DFT results

We ran PBEsol on ErCr2Ga2 (I4/mmm) and found that its net magnetization is 0.51 μB/atom.
We ran PBEsol on SrMn3O4 (Cmmm) and found that its bulk modulus is 85 GPa.
When Cd3Sn2Se3TeS (Cm) is calculated with PBEsol, the enthalpy of formation is -0.38 eV per atom.
When Zn2PN3 (Cmce) is calculated with LDA, the hole effective mass (harmonic mean over directions) is 1.178 m0.
We ran HSE06 on chalcopyrite AgGaSe2 (I-42d) (at 1 GPa) and found that its unit cell dimension a is 5.992 Å, its length of lattice vector c is 10.98 Å, its density ρ is 5.653 g/cc, its mean NN distance is 2.471 Å, its shortest Ag–X distance (X in the first shell) is 2.645 Å and its longest Ag bond length in the first coordination shell is 2.645 Å. In experiments on AgGaSe2 (I-42d) at ambient pressure, the density is 5.76 g/cm³. In experiments on AgGaSe2 (chalcopyrite, I-42d) at ambient pressure, a = 5.985, c = 10.9 Å (298 K).
When Al3Se2S (C2/c) is calculated with r²SCAN, the density ρ is 3.917 g/cc, the mean NN distance is 2.607 Å, the unit cell dimension a is 6.590 Å, the b is 11.34 Å, the length of lattice vector c is 6.504 Å and the angle β between the conventional lattice vectors a and c is 109.0 degrees.
When C11b Zr2Cu is calculated with vdW-DF2, the volume per atom is 20.4 Å3/atom. As measured, Zr2Cu (I4/mmm) has a volume of 19.33 Å³/atom (diffraction).
When CsInMo2O8 (P-3m1) (-1.2% uniaxial deformation along [11-20]) is calculated with r²SCAN, the calculated band gap E_g is 4.57 eV.
When MoPd4 (I4/m) (+3% (001) biaxial strain) is calculated with vdW-DF3-opt2, the calculated band gap E_g is 0.00 eV.
We ran PBEsol on PdCuGa2 (P4/mmm) and found that its enthalpy of formation is -0.33 eV per atom.
When LaPdAs (I41md) is calculated with r2SCAN+rVV10, the calculated band gap E_g is 0.00 eV.
We ran SOGGA on Cu2CdGeTe4 (I-42m) (+2.4% biaxial strain in the (001) plane, other dimensions held) and found that its strain-induced change in total energy is 10.98 meV/atom and its mean in-plane stress σ_∥ (positive = tensile) is 2.597 GPa.
When Mo2GaC (P-6m2) (+2.25% shear deformation between [1-100] and [11-20]) is calculated with CHGNet 0.3.0 (machine-learned potential), the strain-induced change in total energy is 0.497 meV/atom and the shear stress is 0.590 GPa.
When K2HfBr5I (I4mm) (fixed Tl2HfBr5I cell) is calculated with TASK, the calculated E_g^dir is 3.740 eV.
We ran PBEsol+DMFT on Ba2IrRhSb2F2 (P-4m2) and found that its largest long-lived d-shell local moment in the paramagnetic state is 0.085 μ_B, its largest instantaneous d-shell magnetic moment is 1.024 μ_B and its quasi-particle mass in units of the bare band mass is 1.039.
We ran r2SCAN+D4 on K2NaBi (P63/mmc) and found that its hole effective mass (harmonic mean over directions) is 0.618 m0.